Simulation summary

Task: estimate the r2SCAN+rVV10 result for wolframite-type MgWO4 [P2/c].
Answer: atomization energy per atom 6.30 eV atom⁻¹

In the lab, ReB2 (P63/mmc) shows a volume of 9.08 Å³/atom (diffraction).
Task: estimate the BLYP result for hexagonal rhenium diboride.
Answer: average volume per atom 9.5 Å³ per atom

Task: estimate the RPBE result for double perovskite Ba₂CoWO₆.
Answer: theoretical min. direct gap 0.63 eV

Task: estimate the BLYP result for orthoferrite TbFeO₃ (remark: in its own antiferromagnetic order; 4f moments left out).
Answer: magnetic moment per atom 0.00 μB per atom

As measured, Na2WO4 (Fd-3m) has a refractive index of 1.679 (powder, at 589 nm, grain immersion).
Task: estimate the RPBE result for spinel sodium tungstate (remark: of the electrons alone, at long wavelengths).
Answer: index of refraction (n) 1.64 and birefringence δ 0.000

Task: estimate the B3LYP result for GdVO4 [I41/amd].
Answer: spin magnetic moment of Gd 6.89 μB

In experiments on Ba3Dy2P4S16 (Pbcn), the volume is 24.72 Å³/atom (293 K, diffraction).
Task: estimate the vdW-DF2 result for Ba3Dy2P4S16 [Pbcn].
Answer: average volume per atom 27.0 Å³ per atom

Experiment gives Cs3Cu2I5 (Pnma) a band gap of 3.8 eV (single crystal).
Task: estimate the r2SCAN+D3 result for Cs3Cu2I5 [Pnma].
Answer: theoretical band-gap energy 2.98 eV

In experiments on LaP (Fm-3m), the formation enthalpy is -72.2 kcal/mol (NaCl type).
Task: estimate the rVV10 result for rock-salt lanthanum phosphide.
Answer: ΔHf -1.60 eV atom⁻¹

Experimentally, GdB6 (Pm-3m) has a bulk modulus of 190 GPa (single crystal, 298 K, X-ray compression).
Task: estimate the B3LYP result for cubic gadolinium hexaboride (GdB₆) [#221].
Answer: incompressibility 176 GPa

Task: estimate the B3LYP result for cubic CePt₂ [#227].
Answer: magnetic moment per atom 0.35 μB per atom

Experimentally, MoN (P63mc) has a = 5.725, c = 5.608 Å (hexagonal, N superlattice).
Task: estimate the LAK result for δ-MoN [P63mc].
Answer: cell length a 5.799 Å and c-axis lattice parameter 5.685 Å

Q: What does BLYP give for xenotime yttrium phosphate?
A: The maximum Gamma-point phonon wavenumber with the LO-TO correction is 1114 1/cm.

Task: estimate the DFT-PBEsol result for BSb [F-43m].
Answer: ΔHf 0.36 eV atom⁻¹

As measured, InI (Cmcm) has a = 4.763, b = 12.781, c = 4.909 Å (diffraction, on the paper's own axes).
Q: What does revPBE+D3 give for orthorhombic indium(I) iodide (InI) [#63]?
A: The cell length a is 4.767 Å, the b-axis length is 12.603 Å and the c-axis lattice parameter is 4.730 Å.

As measured, ZrAl3 (I4/mmm) has a = 4.01, c = 17.3 Å (D0_23).
Q: What does revPBE+D3 give for D023 ZrAl3 [I4/mmm]?
A: The cell length a is 3.946 Å and the c-axis lattice parameter is 16.973 Å.

Q: What does r2SCAN+D4 give for MnWO4 [P2/c] (remark: the highest of several in any direction; with HSE06's ε∞)?
A: The ωLO(Γ) is 883 1/cm.

In the lab, BaZrO3 (Pm-3m) shows a = 4.185 Å (cubic).
Q: What does DFT-PBE give for cubic perovskite barium zirconate?
A: The cell length a is 4.227 Å.

Experiment gives RuO2 (P42/mnm) a volume of 10.46 Å³/atom (diffraction).
Q: What does DFT-r2SCAN give for modified-fluorite ruthenium dioxide?
A: The average volume per atom is 9.5 Å³ per atom.

Experimentally, SnO2 (P42/mnm) has a band gap of 3.6 eV (tetragonal).
Q: What does B3LYP give for rutile SnO2 [P42/mnm]?
A: The theoretical band-gap energy is 2.83 eV.

When Nd3Ni13B2 (P6/mmm) is measured, the Debye temperature is 285.9 K (calorimetric).
Task: estimate the optB88-vdW result for hexagonal Nd₃Ni₁₃B₂ [#191].
Answer: longitudinal sound speed cl 5.32 km/s, transverse sound velocity 2.81 km/s and Debye temperature 395 K

Q: What does PBE+D3 give for 3R-cuprous chromite (remark: the highest polar mode's)?
A: The zone-centre transverse optical phonon frequency is 672 1/cm.

Q: What does DFT-r2SCAN give for half-Heusler HfCoSb [#216]?
A: The elastic stiffness constant C33 is 301 GPa, the elastic stiffness constant C44 is 80.5 GPa and the elastic stiffness constant C66 is 80.5 GPa.

In experiments on ZnGeP2 (I-42d), a = 5.465, c = 10.708 Å (chalcopyrite, single crystal).
Task: estimate the DFT-r2SCAN result for chalcopyrite zinc germanium phosphide.
Answer: cell length a 5.447 Å and c-axis lattice parameter 10.730 Å